Computed values

Crystal, Symmetry, Case, Functional, Remark, Result, experiment
CdSnS2, R3m, +1.5% uniaxial strain along [1-100], PBE+D3(BJ), doubtful, one-third of the trace of the high-frequency dielectric tensor 9.254; direction-averaged n(0) 3.042, -
MnRhAs, P-62m, -, r2SCAN meta-GGA, -, V/N 15.1 Å³/atom, volume = 15.02 Å³/atom (diffraction)
MnRh2Lu, Fm-3m, -, DFT (PBEsol), -, lowest q = 0 optical phonon frequency ν_opt (minus sign if imaginary) 151.4 cm^-1, -
GaAl2As3, P3m1, +0.8% uniaxial strain along [1-100], HSE06@PBE, -, calculated lowest direct band-gap energy E_dir 1.826 eV, -
BaGdAuSe3, Cmcm, -, PBE+U, -, net magnetic moment μ 1.17 Bohr magnetons per atom, -
LiAg2Al, Pm-3m, -, DFT (PBE), doubtful, electronic density of states near the Fermi level (within about 0.4 eV) 0.305 states/eV per atom; ΔE relative to the Fm-3m configuration 60.98 meV per atom, -
rock-salt LiBr, Fm-3m, -, SevenNet-0 (machine-learned potential), -, V/N 21.2 Å³/atom, volume = 20.81 Å³/atom (diffraction)
cobalt chloride, -, "freestanding sheet, -1.5% uniaxial strain along a shortest lattice vector", r2SCAN meta-GGA, -, net magnetic moment μ 1.00 Bohr magnetons per atom, -